Computed values

## Li4MoO5 (P-1), compare: structure
RPBE results
volume in RPBE: 9.73 Å³ per atom
formation energy in RPBE: -1.981 eV per atom
experiment: volume = 8.91 Å³/atom (diffraction)

## ScCuSn (P63mc), compare: structure
RPBE results
volume in RPBE: 20.01 Å³ per atom
formation energy in RPBE: -0.508 eV per atom